Computed values

Li2TiF6 (space group P42/mnm) | r2SCAN+rVV10 | lowest optical vibration at Γ: 63 cm⁻¹ | highest vibration at Γ, with the longitudinal shift: 724 cm⁻¹
Cs2SnF6 (space group P-3m1, no. 164) | r2SCAN+rVV10 | lowest optical vibration at Γ: 63 cm⁻¹ | highest vibration at Γ, with the longitudinal shift: 583 cm⁻¹
KScO2 (space group R-3m, no. 166) | r2SCAN meta-GGA | density: 3.53 g/cm³ | energy above competing phases: -108 meV/atom | cohesive energy: 5.66 eV/atom; vs experiment: density 3.46 g/cm³ (α-NaFeO2 type, powder)
antiperovskite Ca3GeN | PBEsol, harmonic | lowest optical phonon at Γ (negative if imaginary) by PBEsol: 117 cm⁻¹ | highest phonon at Γ without the LO shift by PBEsol: 344 cm⁻¹ | lowest phonon among the waves that double the cell (negative if imaginary) by PBEsol: 43 cm⁻¹ | most imaginary phonon (negative, or 0 if there is none) by PBEsol: 0 cm⁻¹ | top of the phonon spectrum by PBEsol: 416 cm⁻¹ | mean phonon frequency by PBEsol: 196 cm⁻¹
KZnP (space group P63/mmc, no. 194) | r2SCAN meta-GGA | net moment: 0.0 μB/atom
ZnSe | r2SCAN+rVV10 | volume: 22 Å³/atom; vs experiment: volume 22.55 Å³/atom (diffraction)
antiperovskite La3SnN | DFT (PBEsol) | rise of the phonon-limited resistivity with temperature at 300 K: 0.36 % per K
NiAs-type BeSe | HSE06 hybrid DFT | energy of formation: -0.4 eV/atom